Computed values

According to LDA, Fe3Mn2Ni3 (Pmm2) (remark: doubtful: it includes the strain energy of another functional's geometry) has a formation energy per atom of 0.0 eV per atom. At the optB88-vdW level, 2H-S2W (+3% biaxial strain in the (0001) plane, other dimensions held) shows a conduction-band effective mass of 0.45 m_0. At the LDA level, a 2D sheet of GaInSSe (+1% biaxial strain in its plane) (remark: doubtful) shows an electron affinity of 4.8 eV. According to HSE06, NaKMnF4 (I4mm) has a magnetization M of 0.7 μB/atom. According to AM05, Al2LaLuO6 (R32) has an orientationally averaged effective hole mass (harmonic average) of 0.940 m_0. At the PBE level, HfO6Sr2Zr (P4/mbm) (+1.2% biaxial strain in the (001) plane) shows a relative change in the (001) interplanar spacing of -0.594 %. According to PBE, La2O6ScTi (P4/mmm) (at 1.5 GPa) has an atomic volume of 13 A^3/atom. According to LDA, HgPb4Se5 (I4/mmm) has a computed band gap of 0.0 eV. In the lab, SnS2 (P-3m1) shows a highest zone-centre phonon of 339 cm⁻¹ (single crystal, room-temperature far-infrared reflectivity). At the r²SCAN level, SnS2 (Fd-3m) (remark: without LO-TO splitting) shows an ω_max(Γ) of 322 cm^-1. At the RPBE level, HfS4Sn (P-3m1) shows a computed min. direct gap of 1.696 eV. According to TPSS, Ge3Ni4Si (Pm) (+2% biaxial strain in the (001) plane, other dimensions held) has a computed band gap of 0.0 eV. At the r²SCAN level, GeSi2 (Imm2) (at 2 GPa) shows an atomic volume of 20 A^3/atom. At the PET-OMAD-S (machine-learned potential) level, CuNaSc2Te4 (P4/mmm) shows an atomic volume of 25 A^3/atom. According to PBE, Mg4S2SeTe (P3m1) has a static ε_r of 7. At the MACE-MPA-0 (machine-learned potential) level, Heusler Co2GaMn (at 8 GPa) shows an atomic volume of 11 A^3/atom. According to rev-vdW-DF2, AlBGaN3 (P3m1) has a formation energy per atom of -0.5 eV per atom.